Task: estimate the HSE06 result for SrPbS2 (space group R-3m).
Answer: calculated direct gap E_g^dir 2.46 eV and calculated fundamental gap including spin–orbit effects 2.05 eV

Q: What does r2SCAN+rVV10 give for orthorhombic Rb₃BiO₄ (space group Pmn2₁)?
A: The calculated direct gap E_g^dir is 2.24 eV.

Task: estimate the HSE06 result for Pb2Al2O5 (space group C2/c).
Answer: calculated direct gap E_g^dir 4.19 eV

Q: What does r²SCAN give for monoclinic vanadium dioxyfluoride (VO₂F) (space group C2/m)?
A: The calculated direct gap E_g^dir is 3.18 eV.

Task: estimate the HSE06 result for orthorhombic lutetium sulfide (Lu₂S₃) (space group Pnma).
Answer: calculated direct gap E_g^dir 1.42 eV

Measurements on SnI2 (layered 2H-PbI2 type (1T) monolayer, P-3m1) find a band gap of 2.94 eV (monolayer, film, scanning tunnelling spectroscopy).
Task: estimate the HSE06 result for orthorhombic tin(II) iodide (SnI₂) (space group Pnma).
Answer: calculated direct gap E_g^dir 2.65 eV

Experiment gives Na2Ta4O11 (R-3c) a smallest direct gap of 4.5 eV (powder, UV-vis diffuse reflectance) and a band gap of 4.3 eV (powder).
Task: estimate the HSE06 result for rhombohedral Na₂Ta₄O₁₁ (space group R-3c).
Answer: calculated direct gap E_g^dir 5.18 eV and calculated fundamental gap including spin–orbit effects 4.92 eV

Q: What does HSE06 give for cubic lithium perrhenate (LiReO₄) (space group F-43m)?
A: The calculated direct gap E_g^dir is 6.15 eV.

Task: estimate the HSE06 result for rhombohedral NaAcS₂ (space group R-3m).
Answer: calculated direct gap E_g^dir 4.04 eV, mass density 4.76 g/cc and energy above the convex hull of competing phases 7 meV per atom

Q: What does r²SCAN give for cubic La₃Ag₃Sb₄ (space group I-43d)?
A: The calculated direct gap E_g^dir is 0.73 eV.

Task: estimate the r²SCAN result for hexagonal SrAgAs (space group P6₃/mmc).
Answer: calculated direct gap E_g^dir 0.10 eV

Q: What does HSE06 give for Tl2HfSe3 (space group C2/m)?
A: The calculated direct gap E_g^dir is 1.71 eV.